DFT results

As₂Te₂O₉ (01-12) (R-3c, no. 167)
functional: r²SCAN
γ_surf: 0.7 J/m2

Rb₃Ba₄AgHf₄Nb₄O₂₄ (P-43m, no. 215)
functional: r²SCAN
magnetization M: 0.0 μ_B/atom

RbBa₃Ca₁₂Nb₁₆O₄₈ (Fm-3, no. 202)
functional: r²SCAN
ΔHf: -3.0 eV/atom

CeCuS₂ (cerium copper sulfide) (P2₁/c, no. 14)
functional: r²SCAN
remark: the magnetic order is undecided
magnetization M: 0.2 μ_B/atom

LiNbWO₆ (lithium niobium tungsten oxide) (R3, no. 146)
functional: r²SCAN
ΔHf: -2.6 eV/atom

BeB₂O₄ (R-3, no. 148), temperature: 300
functional: r²SCAN
r2SCAN-BTE phonon thermal conductivity at 300 K, maximised over all directions: 125.34 W/(m·K)
mean κ_lat at 300 K with no phonon–isotope scattering (r2SCAN phonon BTE): 95.79 W/(m·K)
four-phonon scattering rate of heat-carrying phonons normalized to their total rate at 300 K (Boltzmann equation, r2SCAN functional): 1.8 %
thermal-conductivity-weighted median phonon mean free path at 300 K from r2SCAN BTE calculations: 298.0 nm
κ_lat along the a axis at 300 K from the phonon Boltzmann equation in r2SCAN: 78.47 W/(m·K)
b-axis κl at T = 300 K obtained by solving the BTE with the r²SCAN functional: 78.47 W/(m·K)

OsPTe (P2₁/c, no. 14)
functional: r2SCAN+rVV10
B0: 166 GPa

CsNbTe₂ (cesium niobium telluride) (P6₃/mmc, no. 194)
functional: r2SCAN+rVV10
ρ: 6.55 g/cm^3
formation energy with respect to competing phases: 115 meV atom⁻¹
cohesive energy: 3.91 eV/atom

SnS2 (Fd-3m), temperature: 300
functional: HSE
HSE06 lattice thermal conductivity κ_lat in the c direction at 300 K from the phonon Boltzmann equation: 6.41 W/(m·K)
HSE06 isotope effect P = κ_pure/κ_nat − 1 on the lattice thermal conductivity at 300 K: 1.8 %
expt.: SnS2 (P-3m1): thermal conductivity 3.45 W/(m K) (nanostructure, 16 nm, in the basal plane, 295 K, microfabricated thermoelectric measurement platform)

intermetallic Mn₃Ni₂Cu (P-3m1, no. 164)
functional: r²SCAN
cell volume per atom: 13 Å^3/atom

BeAl2SiN4 (I-42m), (101) surface
functional: r²SCAN
γ_surf: 3.1 J/m2

NaSb (sodium antimonide) (P2₁/c, no. 14)
functional: HSE
calculated bandgap: 0.9 eV
expt.: band gap 0.82 eV